Calculations on a vanadium-on-W substitution (site 2 of 2) in WMoS₃Se (P6̄m2) (sublattice concentration 1/6) with MVS (remark: doubtful) yield a total magnetization of the cell of 0.249 μ_B and a largest local spin magnetic moment μ_spin of 0.137 μ_B.
With rev-vdW-DF2, we obtain for the (001) PbTe₂ surface (Pnnm) (slab thickness = 11.8 Å) a surface energy γ of 0.33 J/m2.
Calculations on the (001) surface of PtS2 (Fd-3m) (10.0 Å film) with LDA yield an EA of 5.54 eV.
With GGA-PBEsol, we obtain for the neutral point defect Nᵢ in Mo₄Pt₃Ag (Cmm2) (32-atom supercell, referenced to the pure elements) a formation energy of 0.06 eV.
Calculations on WMoC₂ (Imm2) with HSE yield a DOS within ~0.2 eV of EF of 0.130 states/eV per atom.
With BEEF-vdW, we obtain for the point defect P_Se (4-fold site) in Chevrel-phase LaMo₆Se₈ (sublattice concentration 1/16) a substitution energy E_sub of 0.84 eV.
Calculations on La₃Pd₃PtGa₄ (Imm2) with GGA-PBEsol yield a polycrystalline P-wave velocity of 3.729 km s⁻¹, a transverse acoustic velocity vT in polycrystalline form of 1.583 km s⁻¹ and a Debye temperature (elastic) of 193.8 K.
With HSE, we obtain for the point defect H_O in delafossite AgAlO₂ (R3̄m) (sublattice concentration 1/14) a computed max. energy gap near EF of 2.556 eV and a computed HOMO-LUMO energy gap ΔEHL of 0.000 eV. In experiments on undoped AgAlO2 (3-layer polytype, R-3m), the band gap is 3.2 eV (powder, diffuse reflectance).
With HSE, we obtain for Al substituting for Zn (site 1 of 2) in Zn2GeO4 (R-3) (1 in 12) a computed max. energy gap near EF of 3.813 eV and a computed HOMO-LUMO energy gap ΔEHL of 0.000 eV. In experiments on undoped Zn2GeO4 (R-3), the band gap is 4.68 eV.
With LDA, we obtain for CuPdAu₇ (P312) (remark: doubtful: it includes the strain energy of another functional's geometry) a ΔEf of 0.00 eV atom⁻¹.
Calculations on Sr4Zn3HgO8 (R-3m) with r²SCAN yield a conduction-band effective mass of 0.59 m_0.
Calculations on Pb₁₀TeSSe₈ (P1̄) with MS0 (remark: doubtful: it includes the strain energy of another functional's geometry) yield a ΔEf of -0.49 eV atom⁻¹.
With r²SCAN+SOC, we obtain for the neutral point defect Ta_Zn in TaIrRhZn (I4̄m2) (32 atoms/cell) a DOS within ~0.4 eV of EF of 0.373 states/eV per atom.
Calculations on Sb substituting for Si in IrPtSi4 (Fddd) (1 in 16) with r²SCAN yield a length of lattice vector a of 8.161 Å, a lattice constant b of 8.217 Å, a unit cell dimension c of 11.49 Å, an average distance from the dopant site to its 10 nearest neighbors of 2.817 Å and a relative change in volume per atom of 3.075 %.
With GGA-PBEsol, we obtain for a neutral Al vacancy (site 3 of 4) in In4Al4PAs7 (R3m) (48-atom cell) (remark: doubtful) a total magnetization of the cell of 0.143 μ_B and a largest local spin magnetic moment μ_spin of 0.009 μ_B.
With HSE, we obtain for the (10-10) surface of Ta3V3Rh2 (R32) (6.0 Å film) a WF of 4.01 eV.